Computed values

Task: estimate the DFT (r2SCAN) result for K2Au3Pb (Pmma).
Answer: volume per atom 28.8 A^3/atom

Q: What does DFT (r2SCAN) give for HfTiRe (Imma)?
A: The volume per atom is 17.6 A^3/atom.

Q: What does DFT (r2SCAN) give for Ti6Rh7Ga16 (Fm-3m)?
A: The volume per atom is 15.2 A^3/atom.

Task: estimate the DFT (r2SCAN) result for Mg2Ti7O15 (P21/m).
Answer: volume per atom 11.4 A^3/atom

Q: What does r²SCANh give for In26CN27 (F-43m)?
A: The volume per atom is 15.0 A^3/atom.

Q: What does DFT (r2SCAN) give for Cu2CdGeSeS3 (Cm)?
A: The volume per atom is 20.5 A^3/atom.

Task: estimate the DFT (r2SCAN) result for La9Ni2In3 (P-3m1).
Answer: volume per atom 31.7 A^3/atom

Task: estimate the r²SCANh result for CaMg15Ta8N24 (P1).
Answer: volume per atom 13.3 A^3/atom

Task: estimate the DFT (PBEsol) result for FeCo7 (Im-3m).
Answer: volume per atom 10.7 A^3/atom

Task: estimate the DFT (r2SCAN) result for lithium tetrathiophosphate (I-42m).
Answer: volume per atom 19.5 A^3/atom

Task: estimate the DFT (r2SCAN) result for 6H hexagonal perovskite Ba3Cr2MoO9.
Answer: volume per atom 13.1 A^3/atom

Q: What does DFT (r2SCAN) give for Sr7Sn3O2 (Cmmm)?
A: The volume per atom is 28.4 A^3/atom.

Q: What does r²SCAN+rVV10 give for TeOF2 (P21)?
A: The volume per atom is 14.6 A^3/atom.
Experiment gives it a volume of 15.07 Å³/atom (diffraction).

Task: estimate the DFT (r2SCAN) result for Sr2CaP4 (Fdd2).
Answer: volume per atom 24.9 A^3/atom

Task: estimate the DFT (r2SCAN) result for CaLaGa3OS6 (P21).
Answer: volume per atom 22.0 A^3/atom

Task: estimate the r²SCAN+rVV10 result for NaAg3TiTe4 (P-43m).
Answer: volume per atom 31.0 A^3/atom

Task: estimate the DFT (r2SCAN) result for Ti3VMo (C2/m).
Answer: volume per atom 16.1 A^3/atom

Task: estimate the DFT (r2SCAN) result for NaZnGe (Imm2).
Answer: volume per atom 19.3 A^3/atom

Task: estimate the DFT (r2SCAN) result for Sc7V8MoO32 (C2).
Answer: volume per atom 10.4 A^3/atom

Task: estimate the DFT (r2SCAN) result for Mn2Ni (I4/mmm) (no spin).
Answer: volume per atom 10.6 A^3/atom

Task: estimate the DFT (r2SCAN) result for NbRh2 (Cmmm).
Answer: volume per atom 14.9 A^3/atom

Task: estimate the PBE0 result for La4RuSi5O18 (P1).
Answer: volume per atom 14.2 A^3/atom

Q: What does DFT (r2SCAN) give for LuAgSb2 (P4/nmm)?
A: The volume per atom is 23.9 A^3/atom.

Task: estimate the DFT (PBEsol) result for HoAuIn (P-62m).
Answer: volume per atom 21.8 A^3/atom
As measured, it has a volume of 22.02 Å³/atom (diffraction).

Task: estimate the r²SCAN+rVV10 result for Sc5Se2 (C2/c).
Answer: volume per atom 21.8 A^3/atom

Task: estimate the r²SCAN+rVV10 result for Li2NdZn4 (I4/mmm).
Answer: volume per atom 17.1 A^3/atom

Q: What does r²SCAN+rVV10 give for Nb2(PO4)3 (R-3c)?
A: The volume per atom is 14.2 A^3/atom.
In the lab, Nb2(PO4)3 (R-3c) shows a volume of 14.21 Å³/atom (diffraction).

Q: What does DFT (r2SCAN) give for CuIn3Se5 (P1)?
A: The volume per atom is 27.4 A^3/atom.

Task: estimate the r²SCAN+rVV10 result for ReAlGe (I4mm).
Answer: volume per atom 14.1 A^3/atom

Task: estimate the r²SCANh result for Na2AuSb (Cmcm).
Answer: volume per atom 25.7 A^3/atom
In experiments on it, the volume is 25.62 Å³/atom (diffraction).

Task: estimate the DFT (r2SCAN) result for LaMn4Si2 (Cmmm) (no spin).
Answer: volume per atom 14.7 A^3/atom

Task: estimate the DFT (r2SCAN) result for orthorhombic HoRhO3.
Answer: volume per atom 11.3 A^3/atom